With SevenNet-0 (machine-learned potential), we obtain for trigonal WNbCN (space group #156) a mean atomic volume of 11.0 A^3/atom.
Calculations on tetragonal BiAg2Mg2Sb (space group #115) with PET-OMAD-S (machine-learned potential) yield a mean atomic volume of 23.4 A^3/atom.
Calculations on NaNCO (space group R3m) (+2% biaxial strain in the (0001) plane) with r2SCAN meta-GGA yield a mean atomic volume of 14.2 A^3/atom. As measured, unstrained NaNCO (R3m) has a volume of 13.93 Å³/atom (diffraction).
With GFN1-xTB (tight binding), we obtain for Pt a mean atomic volume of 17.3 A^3/atom. When it is measured, the volume is 15.09 Å³/atom (diffraction).
With GFN1-xTB (tight binding), we obtain for zinc-blende AlAs (space group F-43m) (-1.6% uniaxial strain along [001]) a mean atomic volume of 21.6 A^3/atom. In experiments on unstrained AlAs (F-43m), the volume is 22.67 Å³/atom (diffraction).
Calculations on YZnPb (space group F-43m) with DFT (PBEsol) yield a mean atomic volume of 24.4 A^3/atom.
Calculations on B20 AlPt with DFT (PBEsol) yield a mean atomic volume of 14.4 A^3/atom.
Calculations on GaN ((11-20)-plane biaxial strain: +0.8%) with PBE+D3 yield a mean atomic volume of 11.7 A^3/atom. As measured, unstrained GaN (P63mc) has a volume of 11.52 Å³/atom (diffraction).
With DFT (PBEsol), we obtain for zinc-blende CdSe a mean atomic volume of 28.1 A^3/atom. Experiment gives CdSe (P63mc) a volume of 28.05 Å³/atom (diffraction).
Calculations on cubic Si3C5 (space group #215) with GFN1-xTB (tight binding) yield a mean atomic volume of 9.7 A^3/atom.
Calculations on B2 RuAl (space group Pm-3m) (at 3 GPa) with MS2 yield a mean atomic volume of 13.0 A^3/atom. Experiment gives RuAl (Pm-3m) at ambient pressure a volume of 13.39 Å³/atom (diffraction).
With PET-OMat-S (machine-learned potential), we obtain for tetragonal Cu2AgNi (space group #123) a mean atomic volume of 13.0 A^3/atom.
Calculations on NbRu2Al (space group Fm-3m) (at 6 GPa) with DFT (PBEsol) yield a mean atomic volume of 14.0 A^3/atom. As measured, NbRu2Al (Fm-3m) at ambient pressure has a volume of 14.43 Å³/atom (diffraction).
Calculations on γ-MoC (space group #187) with r2SCAN meta-GGA yield a mean atomic volume of 10.3 A^3/atom.
With DFT (PBEsol), we obtain for tetragonal SnZrO4 (space group #141) a mean atomic volume of 13.1 A^3/atom.
Calculations on zinc-blende BP (space group F-43m) with PBE+D3 yield a mean atomic volume of 11.6 A^3/atom. In the lab, BP (F-43m) shows a volume of 11.68 Å³/atom (diffraction).
Calculations on GaAlAs2 (space group P3m1) with GFN1-xTB (tight binding) yield a mean atomic volume of 22.8 A^3/atom.
With DFT-LDA, we obtain for epsilon-HfH2 ((001)-plane biaxial strain: +1.6%) a mean atomic volume of 8.4 A^3/atom. Experimentally, unstrained HfH2 (I4/mmm) has a volume of 8.77 Å³/atom (diffraction).
Calculations on cubic BN (space group #216) ((001)-plane biaxial strain: -1%) with SevenNet-l3i5 (machine-learned potential) yield a mean atomic volume of 5.8 A^3/atom. In experiments on unstrained BN (F-43m), the volume is 5.91 Å³/atom (diffraction).
With PET-OMAD-S (machine-learned potential), we obtain for scheelite-type PbWO4 (space group I41/a) a mean atomic volume of 14.8 A^3/atom. As measured, it has a volume of 14.91 Å³/atom (diffraction).
With r2SCAN meta-GGA, we obtain for vacancy-ordered double perovskite PtRb2Cl6 a mean atomic volume of 27.6 A^3/atom. Experimentally, it has a volume of 26.82 Å³/atom (diffraction).
Calculations on trigonal HgBeS2 (space group #156) with PET-MAD-S 1.6 (machine-learned potential) yield a mean atomic volume of 19.6 A^3/atom.
Calculations on fcc Ca (external pressure of 1 GPa) with MEAM (force field) yield a mean atomic volume of 41.4 A^3/atom. Measurements on Ca (Fm-3m) at ambient pressure find a volume of 43.63 Å³/atom (299 K, diffraction).
With DFT (PBE), we obtain for tetragonal RuLaSi3 (space group #107) a mean atomic volume of 18.4 A^3/atom.